Simulation summary

RbCu4S3 (space group P4/mmm), +5.4% shear strain between [110] and [001]; PET-OMat-S (machine-learned potential); strain energy 3.242 meV atom⁻¹; shear stress 1.044 GPa
hexagonal LiCaP (space group P-62m); AM05; average volume per atom 19 Å3/atom
monoclinic palladium diphosphide (space group C2/c); PET-OMat-S (machine-learned potential); average volume per atom 17 Å3/atom
orthorhombic AgCuAl (space group Imm2), +2% uniaxial strain along [001]; MACE-MPA-0 (machine-learned potential); strain energy 0.603 meV atom⁻¹; uniaxial stress σ (positive in tension) 0.631 GPa
orthorhombic ordered Zr0.5Ti0.5O2 (space group Pnc2); r2SCAN; calculated direct band gap 3.599 eV; vs observed: Zr0.5Ti0.5O2 (alloy, Pbcn): band gap 3.65 eV (diffuse reflectance at room temperature)
CoPt2Si6 (space group I4/mmm), +4.5% shear strain between [100] and [001]; PBE; calculated band gap 0.0 eV
rhombohedral LaBiAl2O6 (space group R3); PBE; calculated band gap 3.2 eV
trigonal ordered K1.5Na0.5CrO4 (space group P-3m1); PBE (remark: doubtful); harmonic average of the effective mass of holes over crystal directions 4.321 m_0
AgI (space group Fm-3m); PET-OMAD-S (machine-learned potential) (remark: without LO-TO splitting); ω_max(Γ) 70 cm⁻¹; vs observed: AgI (P63mc): highest zone-centre phonon 112 cm⁻¹ (nanostructure, Raman scattering)
tetragonal In2CdO4 (space group I4/mmm), at 4 GPa; PBE; density of states N(E) averaged over approximately E_F ± 0.2 eV 0.087 states/eV per atom
Ir2CoNiAl4 (space group P4/mmm); PET-OMat-S (machine-learned potential); bulk modulus B 191 GPa
orthorhombic NbAg (space group Cmmm); PBEsol; ΔE_f 0.2 eV atom⁻¹